formula  symmetry  case  method  theoretical band gap [eV]  expt.
monoclinic C7F5N  No. 7  -  GW (G₀W₀@r2SCAN)  6.86  -
tetragonal copper aluminum disulfide (CuAlS2)  No. 84  -  r2SCAN+D3(BJ)  2.90  CuAlS2 (chalcopyrite, I-42d): band gap = 3.6 eV
monoclinic Sn2VSe6  No. 12  -  HSE06+D3(BJ)  0.00  -
SrHfTeO6  P312  -  PBE0  5.46  -
VPd2Au  P4/mmm  -  HISS  0.00  -
Ag2CdZn3Ga2S8  P1  +3% uniaxial strain along [010], other dimensions held  HSEsol  2.45  -
tetragonal manganese molybdate (MnMoO4)  No. 125  with the lattice vectors of CaMoO4  vdW-DF2  1.51  -
tetragonal Co2NiNb  No. 123  -  SOGGA11  0.00  -
trigonal Ga3SbAs4  No. 156  -  HSE06  0.00  -
BaMgCu  P4/nmm  on the lattice of BaMgAu  r2SCAN+rVV10  0.00  -
tetragonal BiPd6Zr  No. 123  -  WC  0.00  -
monoclinic ZnTlI3  No. 12  -  vdW-DF  2.98  -
tetragonal CdLaCa  No. 107  -  r2SCAN  0.00  -
Li2InScSSe3  P1  on the lattice of Li2InAlSSe3  rVV10  2.21  -
Pb4HgS5  R-3m  -  SOGGA11  0.34  -
tetragonal cesium tin bromide (CsSnBr3)  No. 127  -  HSE06  1.27  -
triclinic C4H4N2O3  No. 2  at 6 GPa  DD-r2SCANH  4.57  -
tetragonal Li2IrMg  No. 123  -  HSE06  0.00  -
monoclinic Ni3Pt4Pd2Fe3  No. 10  -  PBEsol  0.00  -
triclinic C8H7ClO2Ru  No. 2  (001) biaxial strain, ε∥ = +3%, ε⊥ = 0  LDA  2.56  -
CsMg2Pb2As3  Pmmm  -  HSE06  0.00  -
trigonal Tl3ClBr2  No. 164  -  HSEsol+SOC  2.37  -
Ag4CdHgSn2S4Se4  P1  at 3 GPa  HSE12s  1.05  -
rhombohedral lead metastannate (PbSnO3)  No. 148  -  GW (G₀W₀@r2SCAN)  4.49  PbSnO3 (Fd-3m): band gap = 2.8 eV (powder, UV-vis diffuse reflectance)